the study of a defect (r2SCAN, against HSE06's band edges) predicts that interstitial aluminum (Al_{i}) in strontium aluminum oxide Sr2Al2O5 [Ima2, No. 46] has an energy of formation of the defect with the Fermi energy at the gap centre, in the growth limit that favours it of 1.42 eV and a midgap interstitial formation energy E_form relative to the elemental phase of 0.52 eV.
Measurements on Y2Mo3O12 (tetragonal, P-421m) find a density of 4.79 g/cm³. r2SCAN+U predicts that yttrium molybdate [C2/c, No. 15] has a mass density of 4.80 g/cm³ and a decomposition energy ΔEd (compound minus competing phases) of -17 meV/atom.
PBEsol against the same mixture relaxed again predicts that Ti4Rh4SnSb3 [P-43m] (compare: mixture) has a ΔE vs. competing-phase mixture (PBEsol) of 23 meV/atom.
r2SCAN gives the (120) facet of copper magnesium indium sulfide CuMg2InS4 [Pmn2_1, No. 31] a surface energy γ of 0.6 J/m^2.
r2SCAN predicts that the (130) surface of W3NiB3 [Cmcm] (remark: on (130), S next to W, H to B and W) has an E_ads(dissociated H2S, adjacent fragments, r2SCAN) of -2.66 eV.
r2SCAN predicts that the (121) surface of Zn3As2O6 [Pbam] has a surface energy γ of 0.6 J/m^2.
In experiments on CdSe (P63mc), the density is 5.66 g/cm³ and the cohesive energy is 108.8 kcal/mol (atomization energy per formula unit). r2SCAN+rVV10 predicts that CdSe [Fm-3m] has a mass density of 7.03 g/cm³, an atomization energy per atom of 2.68 eV per atom and a Fermi-level density of states of 0.043 per eV per atom.
r2SCAN+rVV10 predicts that the lead cadmium iodide PbCd2I6 [R-3, No. 148] has a modulus of rigidity of 8 GPa and a Young's modulus E of 21 GPa.
r2SCAN+rVV10 gives the rubidium oxide Rb5O2 [C2/c, No. 15] a mass density of 2.72 g/cm³, a decomposition energy ΔEd (compound minus competing phases) of 58 meV/atom, an atomization energy per atom of 2.32 eV per atom and a Fermi-level density of states of 0.17 per eV per atom.
DD-r2SCANH with spin-orbit coupling gives Sr2VO4Br [Pbcm] a DD-r²SCANH Eg(min. direct) − Eg(fundamental) of 0.02 eV.
r2SCAN predicts that Ta2Ni3Rh3 intermetallic [Amm2, No. 38] (remark: the magnetic order is undecided) has a magnetic moment of 0.0 μ_B/atom.
r2SCAN predicts that zinc-blende magnesium telluride has an electron density-of-states effective mass of 0.20 m_0, a density of states effective mass of holes mdh of 3.51 m_0, a minimum energy separation to the next conduction band for states near the CBM of 2.75 eV, an effective electron mass mn* in the direction of lowest mass of 0.21 m_0, a largest principal value of the conduction-band effective mass tensor of 0.21 m_0 and a magnitude of the exchange splitting of the conduction band edge of 0.00 eV.
r2SCAN predicts that NdAuAl intermetallic [Pnma, No. 62] (remark: 4f moments left out) has a magnetic moment of 0.0 μ_B/atom.
Experiment gives FeWO4 (P2/c) a density of 7.52 g/cm³ (wolframite, 298 K, X-ray diffraction). r2SCAN+rVV10 gives ferberite (FeWO4) [P2/c] a mass density of 7.74 g/cm³, a decomposition energy ΔEd (compound minus competing phases) of -21 meV/atom and an atomization energy per atom of 6.20 eV per atom.
r2SCAN+rVV10 predicts that the (211) surface of La3BiO [Pm-3m] has a surface energy γ of 1.0 J/m^2.
HSE06 predicts that Ca2HfO4 [Pbam] has a computed band gap Eg of 5.5 eV.
a hybrid's calculation of manganese's light (HSE06 ΔSCF on r2SCAN+U's structure, scaled to measurement) predicts that AgZnPO4 [P21/c] has an emission energy Eem of Mn²⁺ of 2.289 eV.
r2SCAN gives interstitial F in Hf12ZrN7 [R-3] a binding energy for single-F insertion of 3.00 eV, an effective volume of one added fluorine atom of 3.1 Å^3 and a total magnetic moment of the cell with one extra F atom relative to the pristine cell of 0.00 μB.
r2SCAN predicts that orthorhombic copper diselenide(010) surface has an OH adsorption energy (r2SCAN) of 1.28 eV, an OOH adsorption energy (r2SCAN) of 4.49 eV and an adsorption energy of OH relative to that of OOH at the r²SCAN level of -3.217 eV.
r2SCAN+rVV10 gives the (101) facet of indium aluminum phosphide In2AlP3 [I-4m2, No. 119] (remark: may be polar) a surface energy γ of 1.2 J/m^2.
RPBE predicts that the (010) surface of MgHg2Te3 [Cc] (remark: relaxed again to a volume 10% larger than its try's) has an adsorption energy of atomic hydrogen at the GGA-RPBE level of 1.12 eV.
HSE06+D3 gives Bi4Te3S3 [R3m, No. 160] a formation enthalpy of -0.3 eV per atom.
HSE06 predicts that the cesium silver selenide CsAg3Se2 [C2/m, No. 12] has a formation enthalpy of -0.5 eV per atom.
r2SCAN+rVV10 gives BiZrO3F [P-1, No. 2] a bulk elastic modulus of 71 GPa.
HSE06 gives Cu2ZnSnTe2Se2 [C2, No. 5] a computed min. direct gap of 0.61 eV and a computed band gap with SOC of 0.43 eV.
r2SCAN predicts that the (0001) surface of Pt3Bi4Te2 [P31m] (remark: on the Bi side of (0001), O next to Bi, H to Pt) has an E_ads(dissociated H2O, adjacent fragments, r2SCAN) of 0.68 eV.
r2SCAN+rVV10 gives the bismuth indium telluride BiIn3Te2 [P3m1, No. 156] a computed band gap Eg of 0.0 eV.
r2SCAN+rVV10 predicts that LiPdBi2 intermetallic [P-3m1, No. 164] has a modulus of rigidity of 17 GPa and a Young's modulus E of 47 GPa.
r2SCAN+rVV10 predicts that the (011) facet of vanadium gallium bismuth phosphide VGa15Bi8P8 [C2, No. 5] has a surface energy γ of 0.7 J/m^2.
r2SCAN predicts that Na3UTe4 [P2/c] has a bulk elastic modulus of 23 GPa.
r2SCAN+rVV10 predicts that the (102) surface of Cd2SnSiP4 [I-4] has a surface energy γ of 0.9 J/m^2.
r2SCAN gives HfTi2Al4 intermetallic [I4/mmm, No. 139] a current spin polarization (I_maj − I_min)/(I_maj + I_min) of 0.00 %, a smallest principal plasma frequency of 3.22 eV, a maximum plasma frequency over all directions of 3.27 eV, a bulk resistivity times mean free path, ρ0λ of 18.2 10⁻¹⁶ Ω m², a resistivity × electron MFP, best axis of 17.3 10⁻¹⁶ Ω m² and a resistivity × electron MFP, worst axis of 20.3 10⁻¹⁶ Ω m².